Computed values

hP12-tungsten diboride (P6_3/mmc, hexagonal), (10-10) in-plane biaxial strain of -0.5% | GGA-PBE | average volume per atom: 9.2 Å3/atom [measured: unstrained WB2 (P63/mmc): volume = 8.91 Å³/atom (diffraction)]
β-antimony tritelluride, at p = 4 GPa | DFT-LDA | average volume per atom: 28.4 Å3/atom [measured: Sb2Te3 (R-3m) at ambient pressure: volume = 31.97 Å³/atom (302 K, diffraction)]
rhombohedral Al8P3As5 (R3m, rhombohedral), (0001) in-plane biaxial strain of +1% | GGA-PBEsol | average volume per atom: 22.3 Å3/atom
trigonal Zn2SSe (P3m1, trigonal), uniaxial strain ε = -1.5% along [11-20] | PET-OMat-S (machine-learned potential) | average volume per atom: 21.7 Å3/atom
orthorhombic CoVO4 (cobalt vanadium oxide) (Cmmm, orthorhombic), (010) in-plane biaxial strain of +1% | CHGNet 0.3.0 (machine-learned potential) | average volume per atom: 10.2 Å3/atom
D022 niobium trialuminide, uniaxial strain ε = +3.6% along [001] | SevenNet-0 (machine-learned potential) | average volume per atom: 16.4 Å3/atom
Ge7Sn (P3m1), -1.5% biaxial strain in the (0001) plane | GFN1-xTB (tight binding) | average volume per atom: 24.8 Å3/atom
rhombohedral CdHgAsBr (R3m, rhombohedral) | GGA-PBEsol | average volume per atom: 30.8 Å3/atom